Simulation summary

formula & space group & theory & result & measured \\
\hline
stishovite (silicon dioxide) & P42/mnm & HSE06 & calculated minimum direct energy gap 7.73 eV & optical gap = 8.75 eV (single crystal, 290 K, optical absorption threshold) \\
C11H9O10 & P-3 & PBE0 & calculated minimum direct energy gap 6.01 eV; ρ_calc 1.22 g cm⁻³ & - \\
gamma-CuBr & F-43m & HSE06 & calculated minimum direct energy gap 2.20 eV & band gap = 2.94 eV (298 K) \\
bismuth oxytelluride & I4/mmm & HSE06 & calculated minimum direct energy gap 1.72 eV & - \\
Al3SiCN3 & P3m1 & r²SCAN & calculated minimum direct energy gap 3.59 eV & - \\
BaYbSbH & P4/nmm & HSE06 & calculated minimum direct energy gap 0.83 eV & - \\
gold niobium selenide Au3NbSe4 & P-43m & HSE06 & calculated minimum direct energy gap 1.82 eV & - \\
Ce(NH2)N & P21/m & HSE06 & calculated minimum direct energy gap 2.61 eV & - \\
bismuth(III) arsenate & I41/a & HSE06 & calculated minimum direct energy gap 4.57 eV & - \\
TlAlSiS4 & I222 & HSE06 & calculated minimum direct energy gap 4.45 eV; ρ_calc 3.39 g cm⁻³; E_hull (compound itself excluded from the hull) -33 meV per atom & - \\
Zn2ScO2N & Cmcm & HSE06+D3 & calculated minimum direct energy gap 2.94 eV; ρ_calc 5.26 g cm⁻³; E_hull (compound itself excluded from the hull) 122 meV per atom & - \\
lithium palladium chloride Li2PdCl6 & R-3 & vdW-DF-cx & calculated minimum direct energy gap 1.68 eV & - \\